{"compound": "ordered Rb0.5K0.5SnBi", "space_group": "P3m1", "method": "BLYP", "theoretical largest energy gap near the Fermi level [eV]": 0.310, "theoretical occupied-unoccupied gap [eV]": 0.310}
{"compound": "AgH2SO5", "space_group": "P-1", "system": "point defect V_Ag^{0} (site 1 of 2), 36-atom cell", "method": "r²SCAN+D3(BJ)-ATM", "theoretical occupied-unoccupied gap [eV]": 0.369}
{"compound": "Pd5ZrCa4", "space_group": "P4/mmm", "method": "PET-MAD-S 1.6 (machine-learned potential)", "Voigt–Reuss–Hill shear modulus [GPa]": 26.37, "VRH Young's modulus [GPa]": 70.15, "elastic stiffness coefficient c11 [GPa]": 103.1, "elastic stiffness coefficient c12 [GPa]": 62.96, "elastic stiffness coefficient c13 [GPa]": 46.88, "elastic stiffness coefficient c33 [GPa]": 101.8}
{"compound": "RbAgF2", "space_group": "R-3m", "system": "(11-20) surface, 12.3 Å film", "method": "PBEsol+D3", "remark": "doubtful: it includes the strain energy of another functional's geometry", "E_surf [J/m2]": 0.23}
{"compound": "Ba4CaSn3O12", "space_group": "Im-3m", "system": "neutral O vacancy (next to 1 Ca and 1 Sn), 40-atom cell, from the pure elements", "method": "r2SCAN", "ΔEf [eV]": -0.15}
{"compound": "Nb3TiC3", "space_group": "R3m", "system": "(11-20) surface, 4.6 Å film", "method": "PBEsol", "workfunction [eV]": 3.70}
{"compound": "ordered In0.8Ga0.2As0.4Sb0.6", "space_group": "Imm2", "system": "(100) surface, 8.9 Å film", "method": "PET-OMAD-S (machine-learned potential)", "E_surf [J/m2]": 0.43}
{"compound": "AlCoCl6", "system": "point defect Zn_Co in a sheet, 1 in 4", "method": "r2SCAN", "remark": "doubtful: the cells may be in different spin or electronic states, so their differences needn't come from the stated change", "cell length a [Å]": 6.016, "change in the in-plane area per atom [%]": 5.343}
{"compound": "GaMg2", "space_group": "P-62m", "method": "vdW-DF2", "theoretical band gap [eV]": 0.00}
{"compound": "RuCeAsO", "space_group": "P4/nmm", "system": "(100) surface, 6.1 Å film", "method": "PBEsol", "E_surf [J/m2]": 1.64}
{"compound": "Hf3CN2", "space_group": "P4/mmm", "system": "Pb substituting for Hf (next to 2 C and 4 N), 1 in 24", "method": "r2SCAN", "remark": "doubtful", "substitution energy E_sub [eV]": 7.78}
{"compound": "ordered Cd0.2Zn0.8O", "space_group": "I-4", "system": "(100) surface, 3.7 Å film", "method": "r²SCAN+D4", "E_surf [J/m2]": 1.99}
{"compound": "InPd3", "space_group": "P63/mmc", "system": "(0001) surface, 11.3 Å film", "method": "HISS", "theoretical band gap [eV]": 0.00}
{"compound": "WFeCo2", "space_group": "P4/mmm", "system": "Mo substituting for W, 1 in 8", "method": "HISS", "mean density of states in a window of roughly ±0.4 eV centred on EF [states/eV per atom]": 0.205}
{"compound": "pentaniobium trisilicide", "space_group": "Fmmm", "system": "point defect Ga_Nb (site 1 of 3), 1 in 20", "method": "PBEsol", "substitution energy E_sub [eV]": 1.91}
{"compound": "ordered Hf0.5Zr0.5VSe4", "space_group": "C2/m", "method": "rVV10", "net spin moment [Bohr magnetons per atom]": 0.19}
{"compound": "scheelite lanthanum orthoniobate", "system": "(101) surface, 9.7 Å film", "method": "PBEsol", "theoretical band gap [eV]": 4.00, "lab value": "bulk LaNbO4 (monoclinic fergusonite, C2/c): band gap 4.35 eV (powder, UV-vis diffuse reflectance)"}
{"compound": "hexagonal Ge2Bi2Te5", "space_group": "P-3m1", "method": "r²SCAN+rVV10", "cell length a [Å]": 4.267, "c lattice constant [Å]": 17.88, "lab value": "a = 4.286, c = 17.35 Å (trigonal)"}
{"compound": "Mn6MoTi5", "space_group": "Immm", "method": "r2SCAN", "mean density of states in a window of roughly ±0.4 eV centred on EF [states/eV per atom]": 0.950, "Voigt–Reuss–Hill shear modulus [GPa]": 87.30, "VRH Young's modulus [GPa]": 230.0, "isotropic Poisson ratio (VRH)": 0.317, "longitudinal sound speed in the polycrystalline material [km s⁻¹]": 6.779, "shear sound speed (polycrystalline) [km s⁻¹]": 3.508}
{"compound": "Pd2NiPt3Ca3Ge6", "space_group": "F222", "method": "PBEsol", "formation energy from the elements [eV atom⁻¹]": -0.73}
{"compound": "ZnCd5B2P2O14", "space_group": "P1", "method": "PBEsol", "E_mix (ref. Zn3BPO7 and Cd3BPO7, both Cm) [meV atom⁻¹]": 10.27}
{"compound": "AlPd4Ca2Ge3", "space_group": "P-4m2", "method": "r2SCAN", "mean density of states in a window of roughly ±0.4 eV centred on EF [states/eV per atom]": 0.478}
{"compound": "Ge3Sb2SeTe5", "space_group": "Cm", "method": "MS1", "remark": "doubtful", "mean density of states in a window of roughly ±0.4 eV centred on EF [states/eV per atom]": 0.261}
{"compound": "ordered Ta0.5Nb0.5Se4I0.5Cl0.5", "space_group": "P1", "method": "r²SCAN+D3(BJ)", "atomic volume [Å3/atom]": 25.6}
{"compound": "HgCu2SiSe4", "space_group": "I-42m", "system": "point defect V_Hg^{0}, 32-atom cell", "method": "r2SCAN", "average outward relaxation of the first-neighbor shell around the defect [Å]": -0.228, "maximum host-atom displacement [Å]": 0.242}
{"compound": "SnTi4PN2", "space_group": "P-6m2", "system": "point defect Nb_Ti (site 2 of 2), 1 in 16", "method": "r2SCAN", "mean density of states in a window of roughly ±0.4 eV centred on EF [states/eV per atom]": 0.521}
{"compound": "ZnPd5", "space_group": "P4/mmm", "method": "PBEsol", "mean density of states in a window of roughly ±0.4 eV centred on EF [states/eV per atom]": 1.184}
{"compound": "monoclinic arsenic(III) selenide", "space_group": "P21/c", "system": "point defect Hg_As (site 1 of 2), 1 in 16", "method": "PET-OMat-S+D3(BJ) (machine-learned potential)", "substitution energy E_sub [eV]": 0.78}
{"compound": "scandium monosilicide", "space_group": "Pnma", "system": "(001) surface, 7.9 Å film", "method": "r2SCAN", "E_surf [J/m2]": 1.88}
{"compound": "CoNbTa", "space_group": "Fmmm", "method": "r2SCAN", "atomic volume [Å3/atom]": 15.4}
{"compound": "Ga4Al4N5As3", "space_group": "Cm", "method": "PBEsol", "cell length a [Å]": 11.43, "b lattice parameter [Å]": 6.864, "c lattice constant [Å]": 8.270}
{"compound": "ordered CdSe0.5Te0.5", "space_group": "P4/nmm", "method": "LDA", "remark": "doubtful: it includes the strain energy of another functional's geometry", "formation energy from the elements [eV atom⁻¹]": -0.30}